[PBE+D3(BJ)] TiSSe [P-6m2] (remark: doubtful): electronic density of states near the Fermi level (within about 0.2 eV) = 0.355 states/eV per atom
[PBEsol] L12-ordered Fe3Pd, FM spin arrangement: unit cell dimension a = 3.669 Å, density = 9.213 g/cm3, average distance from each atom to its closest neighbor = 2.594 Å; vs experiment: Fe3Pd (Pm-3m): a = 3.818 Å (diffraction)
[SevenNet-0 (machine-learned potential)] Ag3Pd3Sn2 [Pm]: GH = 14.71 GPa, E_VRH = 41.96 GPa, VRH Poisson's ratio = 0.426, longitudinal acoustic velocity (polycrystalline average) = 3.347 km/s, polycrystalline transverse sound velocity = 1.202 km/s, θD from the mean sound velocity = 155.3 K
[PBEsol] CsCl-type CsI [Pm-3m], -3.6% biaxial strain in the (110) plane: strain energy per atom = 11.63 meV/atom, direction-averaged in-plane stress σip (positive for tension) = -1.246 GPa
[PET-OMAD-S (machine-learned potential)] Al5InSb6 [P31m]: formation energy per atom = -0.11 eV/atom
[rigid-ion Morse (force field)] BaSr2O3 [P-3m1], -1% uniaxial strain along [0001]: minimum optical phonon frequency ω_min at the Γ point (imaginary modes negative) = 90.07 cm⁻¹
[LDA] Hf5CN4 [R-3m]: unit cell dimension a = 3.178 Å, lattice constant c = 38.78 Å, density = 14.11 g/cm3, average distance from each atom to its closest neighbor = 2.236 Å
[PBEsol] ordered Ga1.5Al0.5O3 [Cm], under biaxial strain of +1.6% in the (001) plane, other dimensions fixed (remark: doubtful): hole effective mass (harmonic mean over directions) = 5.091 m0
[rev-vdW-DF2] SnSSe [R3m], constrained to the WSSe lattice: electronic density of states near the Fermi level (within about 0.2 eV) = 0.589 states/eV per atom, mean magnitude of the group velocity on the Fermi surface = 7.024 10⁵ m/s
[Stillinger-Weber (force field)] ordered Hg0.5Zn0.5S0.5Se0.5 [P3m1]: GH = 28.29 GPa, E_VRH = 74.88 GPa, C11 = 109.7 GPa, C12 = 52.44 GPa, C13 = 48.57 GPa, C33 = 117.1 GPa
[PBEsol] rh-In2O3, -2.4% equibiaxial strain in (0001): minimum optical phonon frequency ω_min at the Γ point (imaginary modes negative) = 123.4 cm⁻¹
[rev-vdW-DF2] MoSeTe [P-6m2], -3% equibiaxial strain in (0001) (remark: without LO-TO splitting): highest phonon wavenumber at q = 0 (without LO–TO splitting) = 340 cm⁻¹
[PBE] ScIn3O6 [R3]: volume per atom = 12.9 A^3/atom
[PBE] InAl2 [Immm]: density = 4.560 g/cm3, average distance from each atom to its closest neighbor = 2.911 Å, unit cell dimension a = 3.080 Å, lattice parameter b = 3.973 Å, lattice constant c = 10.05 Å, average of the 12 shortest interatomic distances from the In site = 3.126 Å
[LDA] YSc2N3 [Cmcm], -1.5% axial strain in the [010] direction: electron band mass = 0.35 m0
[PET-MAD-S 1.6 (machine-learned potential)] CoNi3Si8 [Cmmm], +1.5% axial strain in the [010] direction: volume per atom = 12.8 A^3/atom